Computed values

Crystal, Symmetry, Case, experiment, Functional, Average volume per atom [A^3/atom]
Ba3SrTa2O9, P-3m1, -1.5% biaxial strain in the (0001) plane, unstrained Ba3SrTa2O9 (P63/mmc): volume 16.34 Å³/atom (diffraction), LDA, 14.9